Cu2PS4 (I-42m, No. 121), (001) in-plane biaxial strain of +2.4% | PBEsol | cell volume per atom: 18.9 Å³ per atom
intermetallic TiTaAl2 (Cmmm, No. 65) | rev-vdW-DF2 | electronic DOS in a window of about ±0.2 eV centered on the Fermi energy: 0.620 states/eV per atom | mean magnitude of the group velocity on the Fermi surface: 4.310 10⁵ m/s
sodium palladium boride NaPd3B (P6/mmm, No. 191) | PBEsol | heat of formation: -0.30 eV atom⁻¹
Mg4PtCu (I422) | PET-OMat-S (machine-learned potential) | cell volume per atom: 18.4 Å³ per atom
CdZn3S3Se (R3m, No. 160) | r2SCAN+rVV10 | directionally averaged hole effective mass (harmonic mean): 0.361 m_0
HfW3 (P4/mmm) | PBEsol+SOC | computed band-gap energy: 0.00 eV
aluminum phosphide AlP (P42/mnm, No. 136), -3% [001] uniaxial strain | r2SCAN | cell volume per atom: 21.2 Å³ per atom
nickel hafnium germanide Ni2HfGe2 (I4/mmm, No. 139) | PBEsol+DMFT | maximum dynamically screened moment of a d shell in the paramagnetic state: 0.056 μ_B | largest instantaneous d-electron local moment: 0.967 μ_B | quasiparticle mass renormalization: 1.174
lanthanum zirconium cobalt silicide LaZrCo2Si2 (P-3m1, No. 164) | SevenNet-l3i5 (machine-learned potential) | cell volume per atom: 17.7 Å³ per atom
intermetallic YNi4Cu (F-43m, No. 216) | SevenNet-0 (machine-learned potential) | min. optical phonon freq. at Γ (imag. as negative): 91.78 cm^-1
vanadium platinum nitride V3PtN (Pm-3m, No. 221) | RPA@r2SCAN | heat of formation: -0.84 eV atom⁻¹
Mo4Al3Pt (Cmm2) | PET-OMat-S (machine-learned potential) | min. optical phonon freq. at Γ (imag. as negative): -69.88 cm^-1
delafossite PdCoO2 (R-3m, No. 166), +1.5% [1-100] uniaxial strain | MACE-MPA-0 (machine-learned potential) | E_strained − E_unstrained: 0.980 meV per atom | applied uniaxial stress (σ > 0 for tension): 1.891 GPa
Ba2AuP (Fm-3m) | PBEsol on HSE06 bands with spin–orbit coupling | one-third of the trace of the electron mobility tensor at room temperature: 380.5 cm²/Vs | isotropically averaged hole mobility (T = 300 K): 97.55 cm²/Vs
In4Ga2P5As (P3m1) | r2SCAN | unit-cell edge length a: 4.092 Å | length of lattice vector c: 20.15 Å | crystal density: 4.709 g/cc | mean nearest-neighbour (NN) spacing: 2.477 Å
Ca2CN2O (R-3m, No. 166) | r2SCAN | directionally averaged hole effective mass (harmonic mean): 1.065 m_0
Al2Cl2IBr3 (P1) | MACE-MPA-0+D3(BJ) (machine-learned potential) | bulk modulus B: 18 GPa
HfZrAu4Cu2Zn4 (C2/m, No. 12) | r2SCAN | computed band-gap energy: 0.00 eV
ordered In0.2Al0.8P (R3m, No. 160), at 1.5 gigapascals | OFR2 | cell volume per atom: 21.0 Å³ per atom
Ba2SeH2 (P-3m1, No. 164), at 8 gigapascals | PBEsol | min. optical phonon freq. at Γ (imag. as negative): 83.34 cm^-1 | mean electronic dielectric constant ε_∞: 5.340 | zero-frequency electronic refractive index (directional average): 2.311 | birefringence (n_e − n_o): -0.013
intermetallic IrNi (P4/mmm, No. 123), using the IrRh cell parameters | HISS | total magnetic moment per atom: 1.07 μB per atom
intermetallic Ti3CuAl2 (Pm, No. 6) | r2SCAN | λ_e-ph: 0.543 | 300 K electron mean free path: 4.170 nm
cadmium scandium zirconium oxide CdSc2ZrO (P4/mmm, No. 123) | mBEEF | cell volume per atom: 17.7 Å³ per atom
Tl6AsPO8 (P3, No. 143) | mTASK | directionally averaged hole effective mass (harmonic mean): 1.645 m_0
lutetium indium gallium nitride LuIn2GaN4 (P3m1, No. 156) | PBEsol | elastic stiffness c13: 96.52 GPa | elastic stiffness c33: 237.5 GPa | elastic stiffness c44: 39.79 GPa | VRH Poisson's ratio: 0.337 | speed of sound (longitudinal, polycrystalline): 5.280 km s⁻¹ | shear sound speed (polycrystalline): 2.619 km s⁻¹
Zn2SiO4 (I-42m, No. 121) | vdW-DF | cell volume per atom: 13.0 Å³ per atom [experiment: Zn2SiO4 (R-3): volume 12.46 Å³/atom (diffraction)]
niobium vanadium phosphide NbVP (P-62m, No. 189) | PBEsol (remark: without LO-TO splitting) | highest phonon wavenumber at q = 0 (without LO–TO splitting): 466 cm^-1
Sc2ZrN3 (Immm) | r2SCAN (remark: without LO-TO splitting) | highest phonon wavenumber at q = 0 (without LO–TO splitting): 556 cm^-1
scandium aluminum telluride ScAlTe3 (P21/m, No. 11) | PBEsol (remark: doubtful) | ε_s: 12.0
iridium boride IrB (Cmcm, No. 63) | HSE06 | computed band-gap energy: 0.00 eV
Ta2TiMo9 (Immm) | LDA | electronic DOS in a window of about ±0.4 eV centered on the Fermi energy: 0.560 states/eV per atom
ZnAg2SiS4 (Pmn21, No. 31) | PBEsol | ε_s: 9.2